DFT results

When the Au₆Cu (112̄0) surface in No. 166 (d_slab = 4.4 Å) is calculated with GGA-PBE (remark: doubtful), the density of electronic states g(E) within roughly 0.2 eV on either side of the Fermi level is 0.309 states/eV per atom.
We ran GGA-PBEsol on Sb_W (site 2 of 2) in NbW₂MoSe₈ in No. 156 (1-in-8 replacement) (remark: doubtful) and found that its density of electronic states g(E) within roughly 0.4 eV on either side of the Fermi level is 0.295 states/eV per atom.
When a 2D form of InTaS₂Se₂ in No. 6 (1L) is calculated with HSE, the calculated minimum direct band gap is 0.831 eV.
We ran GGA-PBE on the Co₂GeSi (001) surface in No. 4 (d_slab = 8.9 Å) (remark: doubtful: it includes the strain energy of another functional's geometry) and found that its specific surface energy is 1.83 J/m2.
When Cu in No. 225 is calculated with LDA, the volume per atom is 10.9 Å³ per atom. When it is measured, the volume is 11.81 Å³/atom (diffraction).
We ran GGA-PBEsol on the LiFe₆Ge₄ (0001) surface in No. 166 (d_slab = 19.1 Å) and found that its specific surface energy is 1.75 J/m2.
We ran PBE0@PBE on In4N3Br3 in Cm and found that its calculated energy band gap is 0.72 eV.
When Pb_Al in MnAl₂Te₄ in No. 121 (1-in-8 replacement) is calculated with HSE (remark: doubtful), the maximum spin magnetic moment on a single atom is 4.445 μB.
We ran GGA-PBEsol on InGaAlAs₃ in No. 44 and found that its wavenumber of the lowest-lying optical phonon at the Brillouin zone centre (negative if imaginary) is 56.53 cm-1.
When the CdZnSeTe (112̄0) surface in No. 160 (d_slab = 4.4 Å) is calculated with HSE06@PBE, the calculated energy band gap is 2.84 eV.
We ran PBE+D3(BJ) on Sb₂Ga₂Se₄TeS in No. 6 and found that its volume per atom is 24.1 Å³ per atom.
We ran PBE+D3(BJ) on the (11-20) surface of GaAlP2 in P3m1 (3.8 Å film) and found that its electron affinity χ is 3.79 eV.